Simulation summary

When tetragonal Zr2TiAu (P4/mmm) is calculated with HSE06 (remark: without LO-TO splitting), the highest zone-center phonon frequency is 242 cm-1.
When Nb3Pb (Cmcm) is calculated with r2SCAN (remark: without LO-TO splitting), the highest zone-center phonon frequency is 225 cm-1.
We ran PBEsol on zinc-blende beryllium oxide (remark: without LO-TO splitting) and found that its highest zone-center phonon frequency is 719 cm-1. Measurements on BeO (bromellite, P63mc) find a highest zone-centre phonon of 1097 cm⁻¹ (Raman).
We ran HSE06 on monoclinic Cd2HgSeTe2 (Cm) (remark: without LO-TO splitting) and found that its highest zone-center phonon frequency is 172 cm-1.
We ran PBEsol on zinc-blende SiGe (+2.4% uniaxial strain along [001]) (remark: without LO-TO splitting) and found that its highest zone-center phonon frequency is 406 cm-1. Experiment gives Si0.5Ge0.5 (diamond-type random alloy, Fd-3m) a highest zone-centre phonon of 490 cm⁻¹ (film, 300 K, Raman scattering).
We ran PET-OMAD-S+D3(BJ) (machine-learned potential) on rhombohedral Sc3In3HfSe8 (R-3m) (remark: without LO-TO splitting) and found that its highest zone-center phonon frequency is 285 cm-1.
We ran PBEsol on tetragonal Zr2MoCu (P4/mmm) (remark: without LO-TO splitting) and found that its highest zone-center phonon frequency is 229 cm-1.
We ran PBEsol on tetragonal BeCd3O4 (I-42m) (remark: without LO-TO splitting) and found that its highest zone-center phonon frequency is 643 cm-1.